First-principles data

Bi2TaNb3Ge4Sb2 [I4mm] was studied in DFT (PBE), where its cell volume per atom equals 20 Å^3/atom.

tetragonal Na2LaLuO4 [I-4m2] was studied in DFT (PBE), where its bulk modulus B0 equals 94 GPa.

The (11-20) face of rhombohedral MgZnSe2 [R3m] (4.1 Å film) was studied in DFT (PBE), where its E_vac − E_VBM equals 6.1 eV.

ReMoS2Se2 [C2/m] was studied in DFT (PBEsol), where its DOS near EF (about ±0.4 eV) equals 0.394 states/eV per atom.

monoclinic InSe [C2/m] was studied in PBE0@PBE, where its calculated band gap Eg equals 2.2 eV. Experiment gives InSe (R3m) a band gap of 1.35 eV (at an unstated temperature, from exciton peaks in transmission).

The (10-10) surface of delta′-NbN [P63/mmc] (12.9 Å film) was studied in PET-MAD-S 1.6 (machine-learned potential), where its surface formation energy equals 2.4 J m⁻².

Within SevenNet-0 (machine-learned potential), tetragonal HfNbC2 [P4/mmm] is found to have an enthalpy of formation of -0.8 eV atom⁻¹.

face-centered cubic Au was studied in r2SCAN meta-GGA, where its DOS near EF (about ±0.4 eV) equals 0.308 states/eV per atom, its Voigt–Reuss–Hill shear modulus equals 19.09 GPa, its E_Hill equals 54.99 GPa, its c11 equals 168.3 GPa, its c12 equals 145.1 GPa and its c44 equals 26.68 GPa. In the lab, it shows a shear modulus of 27.9 GPa (fcc), a Young's modulus of 79 GPa (annealed), a C11 of 192.3 GPa (fcc, 300 K), a C12 of 169.7 GPa (single crystal, 0 K) and a C44 of 45.4 GPa (single crystal, 0 K).

monoclinic Al5InP4As2 [Cm] was studied in PET-MAD-S 1.6+D3(BJ) (machine-learned potential), where its enthalpy of formation equals -0.6 eV atom⁻¹.

Within r2SCAN meta-GGA, the neutral v_O defect (site 1 of 4) in orthorhombic Al2SiO5 [Pnnm] (32-atom cell) is found to have a calculated maximum gap around the Fermi energy of 4.628 eV and a calculated E_gap (HOMO-LUMO) of 4.628 eV. In the lab, undoped Al2SiO5 (andalusite, Pnnm) shows a band gap of 9.2 eV (300 K, normal-incidence specular reflectance).

Within rSCAN, ZrWN2 [P-6] (remark: doubtful: it includes the strain energy of another functional's geometry) is found to have an enthalpy of formation of -1.2 eV atom⁻¹.

Within DFT (PBE), the (11-20) face of CuPt-ordered AlGaAs2 (4.0 Å film) is found to have an E_vac − E_VBM of 5.4 eV.

Within r2SCAN meta-GGA, Nb3S4 [P63/m] is found to have a cell volume per atom of 19 Å^3/atom.

Within DFT (PBEsol), the (100) face of orthorhombic InAlN2 [Pna2_1] (5.7 Å film) is found to have an E_vac − E_VBM of 5.5 eV.

A 2D sheet of rhombohedral Sb2S3 [R-3m] (2 layers) was studied in HSE06@PBE, where its electron affinity (EA) equals 4.9 eV.

The Si_Al defect (next to 3 Rh) in hexagonal CoRhAl6 [P-6m2] (1 in 24) was studied in DFT (PBE), where its DOS near EF (about ±0.4 eV) equals 0.269 states/eV per atom.